DFT results

According to LDA, zinc-blende CdTe (space group F-43m) has a calculated minimum vertical band gap of 0.646 eV. Experiment gives CdTe (F-43m) a band gap of 1.56 eV (0 K).

At the PBE level, wurtzite LiI (+1.2% biaxial strain in the (0001) plane) shows an average volume per atom of 33.9 Å3/atom. Measurements on unstrained LiI (Fm-3m) find a volume of 27.00 Å³/atom (diffraction).

At the PBEsol level, NbMoSe3S (space group P3m1) (+1.5% biaxial strain in the (0001) plane) (remark: doubtful: it includes the strain energy of another functional's geometry) shows an E_strained − E_unstrained of 7.565 meV per atom.

At the SevenNet-0 (machine-learned potential) level, HfO2 (space group No. 137) (+3% biaxial strain in the (001) plane, other dimensions held) shows an E_strained − E_unstrained of 35.53 meV per atom and a mean biaxial stress (tension positive) of 16.13 GPa.

At the PBEsol level, LaCo2As2 (space group No. 139) (+3% biaxial strain in the (001) plane) (remark: doubtful) shows an E_strained − E_unstrained of 16.79 meV per atom.

According to PBE+U, Li2EuSiO4 (space group P3121) has a magnetization M of 0.88 Bohr magnetons per atom.

According to PBE, Na2SrSnO4 (space group No. 187) (+1.6% uniaxial strain along [0001], other dimensions held) (remark: doubtful) has a reciprocal of the direction-averaged inverse hole effective mass of 2.944 m₀.

According to LDA, YGa3N4 (space group No. 65) (on the lattice of YAl3N4) has a calculated band gap Eg of 0.00 eV.

At the PBEsol level, greenockite (CdS) (-1.2% uniaxial strain along [0001]) shows an average volume per atom of 24.6 Å3/atom. In experiments on unstrained CdS (P63mc), the volume is 25.12 Å³/atom (diffraction).

At the PET-OMat-S (machine-learned potential) level, Ti2Ni2AlSb (space group R3m) shows a bulk modulus B of 117 GPa.

According to HSE06@PBE, a sheet of Mo2S3Te (+1.5% biaxial strain in its plane) has an ionization potential (IP) of 5.56 eV.

According to GW (G0W0 from PBE), Mg2Cl3Br (space group P3m1) has a calculated minimum vertical band gap of 7.190 eV.

According to PET-OMat-S (machine-learned potential), zinc-blende GaAs (space group No. 216) has an average volume per atom of 23.8 Å3/atom. Experiment gives GaAs (F-43m) a volume of 22.59 Å³/atom (diffraction).

According to EAM (force field), Fe3Co2Pd (space group P-3m1) has a GH of 62.42 GPa, a VRH Young's modulus of 168.3 GPa, a C11 of 305.0 GPa, a C12 of 137.4 GPa, a C13 of 110.0 GPa and a C33 of 336.9 GPa.

According to PW91, RuNi (space group No. 166) (+1.6% biaxial strain in the (0001) plane) has an average volume per atom of 12.8 Å3/atom.

According to PBE, SnTe (space group Fm-3m) (on the lattice of GeTe) (remark: doubtful) has a density of electronic states g(E) within roughly 0.2 eV on either side of the Fermi level of 0.068 states/eV per atom.

According to PBE, PbZnTe2 (space group No. 115) (remark: doubtful: the gap is so narrow that the bands may be inverted) has a reciprocal of the direction-averaged inverse hole effective mass of 0.371 m₀.

At the LAK level, Nb2AlC MAX phase (space group P63/mmc) shows a density of electronic states g(E) within roughly 0.2 eV on either side of the Fermi level of 0.359 states/eV per atom.

At the SevenNet-l3i5 (machine-learned potential) level, LaPt5 (space group P6/mmm) (-3% biaxial strain in the (0001) plane) shows an average volume per atom of 18.4 Å3/atom. In experiments on unstrained LaPt5 (P6/mmm), the volume is 18.42 Å³/atom (diffraction).

At the LAK level, a free-standing 2D crystal of ordered PbS0.5Se0.5 shows a calculated minimum vertical band gap of 1.925 eV.

At the PBEsol level, Sr2ScTaO6 (space group No. 123) (remark: doubtful) shows a CBM effective mass of 0.43 m₀.

According to BLYP+D3, CsCuCl3 (space group No. 20) (+0.5% biaxial strain in the (001) plane) has an E_strained − E_unstrained of 0.217 meV per atom and a mean biaxial stress (tension positive) of 0.237 GPa.

At the PBEsol level, half-Heusler HfPtGe shows a lowest zone-centre optic mode frequency (negative when imaginary) of 173.8 cm-1.

At the LDA level, Mg3SeTe2 (space group No. 12) shows an average volume per atom of 24.0 Å3/atom.

At the GFN1-xTB (tight binding) level, CoNiSi4 (space group P4/nmm) (+3.6% shear strain between [001] and [100]) shows an E_strained − E_unstrained of 1.642 meV per atom and a shearing stress of 1.146 GPa.

According to r²SCAN, MnVO2S2 (space group Pm) (at 8 GPa) has a magnetization M of 0.71 Bohr magnetons per atom.

At the PBEsol level, MgZnO2 (space group C2/m) (at 10 GPa) shows an average volume per atom of 9.1 Å3/atom.

At the PBEsol level, ScAlO3 (space group No. 12) (-0.8% biaxial strain in the (001) plane) shows a lattice constant a of 12.49 Å, a lattice parameter b of 3.091 Å, a unit cell dimension c of 5.867 Å, a density of 3.590 g cm⁻³, an average nearest-neighbour interatomic distance of 1.826 Å and a shortest bond length from Sc to its first coordination sphere of 2.029 Å. When unstrained ScAlO3 (perovskite, Pnma) is measured, the density is 4.28 g/cm³.

At the PBE level, MoCoB (space group No. 62) (+1% biaxial strain in the (010) plane) shows a density of electronic states g(E) within roughly 0.4 eV on either side of the Fermi level of 0.575 states/eV per atom, an E_strained − E_unstrained of 2.989 meV per atom and a mean biaxial stress (tension positive) of 4.622 GPa.

According to PBEsol, ordered Sc0.75In0.25N (space group No. 65) has a lattice constant a of 6.347 Å, a lattice parameter b of 9.066 Å, a unit cell dimension c of 3.199 Å, a density of 5.515 g cm⁻³, an average nearest-neighbour interatomic distance of 2.229 Å and a shortest bond length from N to its first coordination sphere of 2.202 Å.

According to PBEsol, Zr2HfTiO8 (space group Immm) (-1.6% biaxial strain in the (001) plane) has an average volume per atom of 11.7 Å3/atom.

At the PBE level, WCrN (space group No. 129) (+1% uniaxial strain along [110]) shows a lattice constant a of 2.984 Å, a unit cell dimension c of 7.307 Å, a density of 12.75 g cm⁻³, an average nearest-neighbour interatomic distance of 2.061 Å, a shortest bond length from Cr to its first coordination sphere of 2.025 Å and a longest center-to-vertex distance in the Cr coordination polyhedron of 2.025 Å.